{"compound": "Mg6Si2N", "space_group": "Fm-3m, No. 225", "method": "r²SCAN+rVV10", "density of states within about 0.4 eV of the Fermi energy [states/eV per atom]": 0.342}
{"compound": "Ta3V7Ge6", "space_group": "P-62m", "system": "neutral Ta-on-V antisite (5-fold site), 32-atom cell", "method": "rMS-RPBEl", "density of states within about 0.4 eV of the Fermi energy [states/eV per atom]": 0.636}
{"compound": "ReMoS3Te", "space_group": "Pm, No. 6", "system": "neutral Mo interstitial (Mo_i), 24 atoms per supercell", "method": "HSE", "density of states within about 0.4 eV of the Fermi energy [states/eV per atom]": 0.334}
{"compound": "Zr5TaN6", "space_group": "Pm", "system": "S substituting for N (next to 1 Ta and 5 Zr), 1 in 12", "method": "WC", "density of states within about 0.4 eV of the Fermi energy [states/eV per atom]": 0.351}
{"compound": "B19 PdTi", "space_group": "Pmma, No. 51", "system": "Nb substitutional on Ti (NbTi), on 1 of 16 sublattice sites", "method": "HSE", "remark": "doubtful: the cells may differ in a second way, such as a distortion that only some of them made, so their differences needn't come from the stated change", "density of states within about 0.4 eV of the Fermi energy [states/eV per atom]": 0.647}
{"compound": "Sc3Sb2Te", "space_group": "C2/c", "method": "WC", "density of states within about 0.4 eV of the Fermi energy [states/eV per atom]": 0.464}
{"compound": "BiCd2Ag3O6", "space_group": "C2/m, No. 12", "method": "r²SCAN", "density of states within about 0.4 eV of the Fermi energy [states/eV per atom]": 0.191}
{"compound": "Cu2LaSrAs2", "space_group": "P-3m1, No. 164", "system": "Ba substitutional on Sr (BaSr), on 1 of 4 sublattice sites", "method": "HISS", "density of states within about 0.4 eV of the Fermi energy [states/eV per atom]": 0.298}
{"compound": "Al5InN5P", "space_group": "Cm, No. 8", "system": "neutral N vacancy defect (VN) (site 2 of 5), 36 atoms per supercell", "method": "GGA-PBEsol", "density of states within about 0.4 eV of the Fermi energy [states/eV per atom]": 0.104}
{"compound": "BaIr4Ge6", "space_group": "I-42m", "system": "neutral Ge vacancy (site 1 of 2), 33-atom cell", "method": "HSE", "density of states within about 0.4 eV of the Fermi energy [states/eV per atom]": 0.197}
{"compound": "PbPd2La2", "space_group": "P4/mbm, No. 127", "method": "HSEsol", "density of states within about 0.4 eV of the Fermi energy [states/eV per atom]": 0.472}
{"compound": "Fe2AlB2", "space_group": "Cmmm", "method": "r²SCAN", "density of states within about 0.4 eV of the Fermi energy [states/eV per atom]": 0.195, "spin polarization near the Fermi level [%]": 25.35, "largest local spin magnetic moment μ_spin [μ_B]": 1.603, "lab value": "ordered moment = 1.19 μB (powder, for Fe, 2 K, saturation magnetization per Fe atom)"}